First-principles data

Q: What does r2SCAN+rVV10 give for lithium beryllium iodide (Li₃Be₂I₇) in C2/m, monoclinic?
A: The cell volume per atom is 30.9 Å³/atom.

Q: What does GGA-PBEsol give for the Li-Ru-Ga compound LiRuGa₂ in P4/mmm, tetragonal?
A: The total magnetic moment per atom is 0.00 μ_B/atom.

Q: What does PBEsol+DMFT at 600 K with a fixed double counting give for Fe8N in I4/mmm (double counting: fixed, kelvin: 600)?
A: The magnetic-ion character at the poorer band edge in DMFT, set to 0 if gapless or if a wide band determines the gap is 0.0 %.

Q: What does r²SCAN give for the Li-Cu-Al compound LiCuAl₂ in Fm3̄m, cubic?
A: The flat-surface solar absorptance is 35 %, the localized surface plasmon resonance quality factor −ε1/ε2 at 300 nm is 1.32, the reflectance at 300 nm is 70 %, the T_vis (daylight, 10 nm thick film) is 10 %, the difference in %R between polarizations (λ = 300 nm) is 0 points and the second-highest principal plasma energy divided by the highest is 1.

Task: estimate the GGA-PBEsol result for the Sc-Al compound ScAl₇ in Fm3̄m, cubic.
Answer: calculated bandgap 0.00 eV

Task: estimate the r²SCAN result for elpasolite LuNaCs₂Br₆ in Fm3̄m, cubic.
Answer: ε(0) 8.4

Task: estimate the optB86b-vdW result for SbBr₂F in Cm, monoclinic.
Answer: formation energy per atom -1.17 eV/atom

Q: What does HSE give for lithium bismuth niobium oxide (LiBiNb₂O₇) in Aem2, orthorhombic?
A: The total magnetic moment per atom is 0.00 μ_B/atom.

Task: estimate the r²SCAN result for silver rhodium sulfide (AgRhS₂) in P2₁/m, monoclinic.
Answer: ε(0) 12.3

Q: What does r2SCAN+rVV10 give for K2S3 in Cmc21?
A: The density ρ is 2.20 g/cm³, the ΔE vs. competing phases is -34 meV/atom and the cohesive energy per atom is 3.19 eV/atom.
When it is measured, the density is 2.14 g/cm³.

Task: estimate the r²SCAN result for potassium cadmium phosphide (KCd₄P₃) in R3̄m, rhombohedral.
Answer: cell volume per atom 24.6 Å³/atom
In the lab, it shows a volume of 24.20 Å³/atom (200 K, diffraction).

Q: What does r2SCAN+rVV10 give for sodium hafnium rhenium hydride (NaHfReH₆) in F4̄3m, cubic?
A: The density ρ is 8.68 g/cm³, the ΔE vs. competing phases is 12 meV/atom and the cohesive energy per atom is 3.66 eV/atom.